DFT results

| Crystal | Space group | Case | Method | Remark | Result | measured |
|---|---|---|---|---|---|---|
| MgSO4 | Cmcm | - | PET-OMAD-S (machine-learned potential) | - | mean atomic volume 11.1 Å^3/atom | volume = 10.96 Å³/atom (4 K, diffraction) |
| ZrW2N3 | Cm | - | DFT-r2SCAN | - | ρ 12.85 g/cm3; average nearest-neighbour interatomic distance 2.176 Å; lattice parameter along the a axis 7.666 Å; unit-cell parameter b 2.925 Å; lattice constant c 5.900 Å; conventional unit-cell parameter β 101.8 deg | - |
| Ca6SnO8 | Fm-3m | at 1.5 GPa | PET-OMat-S+D3(BJ) (machine-learned potential) | - | lattice thermal conductivity (κ_xx + κ_yy + κ_zz)/3 at room temperature 9.247 W m-1 K-1; directionally averaged lattice thermal conductivity at room temperature without isotope scattering 9.392 W m-1 K-1 | - |
| cesium potassium sodium carbide (CsKNa2C4) | Pmm2, #25 | - | HSE06+BSE | - | exciton binding energy (lowest direct state) 1.514 eV; first bright exciton energy E_X 4.364 eV; 589 nm refractive index with excitonic contributions included 1.853 | - |
| copper gallium tungsten oxide (CuGaW2O6) | R3, #146 | - | DFT-r2SCAN | - | lowest q = 0 optical phonon frequency ν_opt (minus sign if imaginary) -232.5 cm-1 | - |
| SnGaRh6Ca2Ge2 | P-6m2, #187 | - | rev-vdW-DF2 | doubtful: the cell and its end members may not have kept one structure | E_mix (ref. CaRh3GaGe and CaRh3SnGe, both P-6m2) 8.078 meV per atom | - |
| SnPb3SSe3 | R3m | - | DFT-PBEsol | - | formation enthalpy -0.52 eV atom⁻¹ | - |
| MnGeAl | P4/nmm, #129 | on the lattice of MnCoAl | DFT-r2SCAN | - | density of electronic states g(E) within roughly 0.2 eV on either side of the Fermi level 0.477 states/eV per atom | - |
| Cd3Sn2STe4 | R3m, #160 | - | GW (G0W0@r2SCAN) | - | calculated minimum direct band gap 1.575 eV | - |
| CsRb2MnO4 | I-4 | - | HISS | - | electron effective mass m* 1.14 m_e | - |
| CsRbLi2Te2 | P4mm | on the lattice of CsKLi2Te2 | DFT-PBEsol | without LO-TO splitting | highest Γ-point phonon frequency 322 cm-1 | - |
| RuCu4Al5 intermetallic | P4/mmm, #123 | - | SOGGA | - | mean atomic volume 12.9 Å^3/atom | - |